Calculations on BiGe2SbSe5 (Cm) with HSE06 yield a calculated bandgap of 0.38 eV.
With PET-OMat-S (machine-learned potential), we obtain for WZ aluminum arsenide (under uniaxial strain of -2.4% in the [0001] direction) a strain energy of 5.581 meV atom⁻¹ and a uniaxial stress σ (positive in tension) of -3.131 GPa.
With PBEsol, we obtain for ordered Mg0.8Zn0.2S (I-4m2) a B_0 of 62 GPa.
Calculations on Ir3Mg (Imm2) (at a pressure of 3 GPa) with r²SCAN yield a maximum first-shell bond length around iridium of 2.800 Å and a volume change of -1.075 %.
With PET-OMAD-S (machine-learned potential), we obtain for YScIn (P4/nmm) a Hill shear modulus of 24.20 GPa, a Hill-averaged Young's modulus of 63.65 GPa, a C11 of 76.30 GPa, a C12 of 41.90 GPa, a C13 of 47.58 GPa and a C33 of 94.20 GPa.
Calculations on Fe9Ge (C2/m) with PBEsol yield a magnetic moment per atom of 1.91 μB per atom.
Calculations on ordered Ba2Sn0.5Si0.5O4 (Pm) with PBEsol yield a formation energy per atom of -2.61 eV atom⁻¹.
Calculations on As2Cl9Cs3 (P-3m1) with PBEsol yield a cell volume per atom of 29.6 Å³ per atom.
With HSE12, we obtain for OSc3 (P63/mcm) a calculated bandgap of 0.00 eV.
Calculations on CsCl-type RhIn (Pm-3m) with r2SCAN+rVV10 yield an electronic density of states near the Fermi level (within about 0.2 eV) of 0.588 states/eV per atom and an avg. Fermi velocity v_F of 4.144 10⁵ m/s.
With HSE06+D3(BJ), we obtain for NbO10V3 (Pm) (remark: doubtful: it includes the strain energy of another functional's geometry) a ΔH_mix relative to V2O5 (P21/m) and Nb2O5 (P21/m) of 12.76 meV atom⁻¹.
Calculations on ordered Mo1.5W1.5Pt (R32) with OFR2 (remark: doubtful) yield an electronic density of states near the Fermi level (within about 0.2 eV) of 0.984 states/eV per atom.
With r2SCAN+rVV10, we obtain for ordered MnS0.75Se0.25 (Cm) (remark: not the ground state) a cell volume per atom of 23.0 Å³ per atom.
With r²SCAN, we obtain for Ag3RuSc4 (P4/mmm) a mass density of 6.620 g/cm3, a mean nearest-neighbour distance of 2.883 Å, a unit-cell edge length a of 3.306 Å, a c-axis length of 13.88 Å and an average Ru-site bond length (8 nearest neighbors) of 2.784 Å.
With PBEsol, we obtain for ordered Sr0.25Ca0.75Ge (Cm) (under uniaxial strain of +2% in the [100] direction) (remark: without LO-TO splitting) a highest phonon wavenumber at q = 0 (without LO–TO splitting) of 214 cm-1.
Calculations on Sr2TaNbF14 (Pm) (+1.5% biaxial strain in the (001) plane) with r²SCAN (remark: without LO-TO splitting) yield a highest phonon wavenumber at q = 0 (without LO–TO splitting) of 654 cm-1.
With r²SCAN, we obtain for RbKAuAs (Ama2) (at 6 GPa) (remark: without LO-TO splitting) a highest phonon wavenumber at q = 0 (without LO–TO splitting) of 240 cm-1.
Calculations on F6KRh (R-3) (at a pressure of 10 GPa) with PET-OMat-S (machine-learned potential) (remark: without LO-TO splitting) yield a highest phonon wavenumber at q = 0 (without LO–TO splitting) of 641 cm-1.
Calculations on RhPt3 (Pmmm) with vdW-DF-C09 yield a formation energy per atom of -0.01 eV atom⁻¹.
Calculations on Cr3N4Ti (Pm-3m) with HSE06 (remark: not the ground state) yield a cell volume per atom of 9.1 Å³ per atom.
Calculations on GaRu2Y2 (Immm) with PBEsol+DMFT yield a calculated bandgap of 0.00 eV.
Measurements on MgMoN2 (P63/mmc) find a volume of 9.68 Å³/atom (298 K, diffraction). Calculations on rocksaline MgMoN2 with PET-OMat-S+D3(BJ) (machine-learned potential) yield a cell volume per atom of 9.5 Å³ per atom.
Calculations on AsBIn3P3 (Cm) with r²SCAN yield a lowest ω_opt(Γ) (< 0 if imaginary) of -41.72 cm-1.
With vdW-DF3-opt2, we obtain for AgKTe (P-6m2) a lowest ω_opt(Γ) (< 0 if imaginary) of 51.06 cm-1.